BiAlS3 (P21/m) by GGA-PBEsol → hole eff. mass (directional harmonic avg.) 0.500 m_e
YScGaN₃ (Imm2), on the lattice of YScAlN3 by r²SCAN → hole eff. mass (directional harmonic avg.) 0.466 m_e
LiMnO2 (Fddd) by GGA-PBEsol → hole eff. mass (directional harmonic avg.) 2.235 m_e, maximum local spin moment 3.427 μB [lab value: LiMnO2 (Pmmn): ordered moment 3.69 μB (for Mn, 11 K, neutron powder diffraction)]
HfSn3O8 (I-42m) by GGA-PBEsol → hole eff. mass (directional harmonic avg.) 2.164 m_e
NaSbS₃ (R3c) by GGA-PBEsol → hole eff. mass (directional harmonic avg.) 2.791 m_e
ZrCl₄ (P2/c) by GLLB-SC (remark: doubtful) → hole eff. mass (directional harmonic avg.) 1.987 m_e
cubic Cs₃Sb, -3% uniaxial strain along [110] by GGA-PBEsol (remark: doubtful) → hole eff. mass (directional harmonic avg.) 0.668 m_e
KBiZr2O6 (Amm2) by GGA-PBEsol → hole eff. mass (directional harmonic avg.) 1.764 m_e
MgLaLuO₄ (I4mm), at 6 GPa by r²SCAN (remark: doubtful) → hole eff. mass (directional harmonic avg.) 2.252 m_e
AlTaO4 (I-4m2) by vdW-DF2 → hole eff. mass (directional harmonic avg.) 2.801 m_e
GaSc₃O₆ (R3) by rev-vdW-DF2 (remark: doubtful) → hole eff. mass (directional harmonic avg.) 3.689 m_e
Si₂GeO₆ (C222), at 20 GPa by PBE+D2 → hole eff. mass (directional harmonic avg.) 1.495 m_e
InAl3As4 (R3m), +1.6% biaxial strain in the (0001) plane by optB88-vdW → hole eff. mass (directional harmonic avg.) 0.161 m_e
MgZnF4 (Cmmm) by GGA-PBE (remark: doubtful) → hole eff. mass (directional harmonic avg.) 2.268 m_e
Mg₇SSe₆ (Imm2) by PBE+D3(BJ) → hole eff. mass (directional harmonic avg.) 0.826 m_e
Lu₂Ge₂O₅ (P3̄m1) by GGA-PBE (remark: doubtful) → hole eff. mass (directional harmonic avg.) 1.699 m_e
Al4Se3S (P3m1), +2.4% biaxial strain in the (0001) plane, other dimensions held by r2SCAN+D3(BJ) → hole eff. mass (directional harmonic avg.) 0.577 m_e, energy relative to the unstrained structure 10.85 meV/atom, ⟨σ∥⟩ (tension positive) 2.915 GPa
Cs₄KF₅ (C2/m) by GGA-PBE (remark: doubtful) → hole eff. mass (directional harmonic avg.) 4.293 m_e
Al₃P₂As (P3m1) by GGA-PBEsol → hole eff. mass (directional harmonic avg.) 0.381 m_e
SnSiO4 (C2), at 3 GPa by DFT-LDA (remark: doubtful) → hole eff. mass (directional harmonic avg.) 5.477 m_e
ScCu₂InO₄ (C2/m), +3% biaxial strain in the (010) plane, other dimensions held by r²SCAN (remark: doubtful) → hole eff. mass (directional harmonic avg.) 4.069 m_e
W₂Se₃S, free-standing 2D crystal, +1% biaxial strain in its plane by GFN1-xTB (tight binding) → hole eff. mass (directional harmonic avg.) 0.770 m_e, energy relative to the unstrained structure 2.386 meV/atom, mean in-plane stress (σxx + σyy)/2 (negative in compression) 1.217 N/m
Bi₂Sb₂Se₃Te₃ (R3m), -1% uniaxial strain along [1-100] by PBE+D3(BJ) (remark: doubtful: the gap is so narrow that the bands may be inverted) → hole eff. mass (directional harmonic avg.) 0.173 m_e
cubic perovskite PbZrO₃ by DFT-LDA (remark: doubtful) → hole eff. mass (directional harmonic avg.) 1.767 m_e
K₂PtH₆ (Fm3̄m) by TPSS (remark: doubtful) → hole eff. mass (directional harmonic avg.) 2.571 m_e
Ge₃Zr₂TiO₉ (Amm2) by GGA-PBE → hole eff. mass (directional harmonic avg.) 0.777 m_e
Lu₂InGaO₆ (P3̄m1) by GGA-PBE → hole eff. mass (directional harmonic avg.) 0.503 m_e
BiMn₂VO₇ (Cm), +2% biaxial strain in the (001) plane, other dimensions held by LAK (remark: doubtful) → hole eff. mass (directional harmonic avg.) 2.466 m_e
Cu₃TeS₃Cl (R3m), +1% biaxial strain in the (0001) plane by r²SCAN (remark: doubtful) → hole eff. mass (directional harmonic avg.) 0.854 m_e
Zr₂S₃Se, free-standing 2D crystal by GGA-PBEsol → hole eff. mass (directional harmonic avg.) 0.209 m_e
GeSi₃ (P3m1), -1.5% biaxial strain in the (0001) plane by GGA-PBE → hole eff. mass (directional harmonic avg.) 0.205 m_e, energy relative to the unstrained structure 6.340 meV/atom, ⟨σ∥⟩ (tension positive) -3.247 GPa
InBN₂ (P3m1) by WC → hole eff. mass (directional harmonic avg.) 0.372 m_e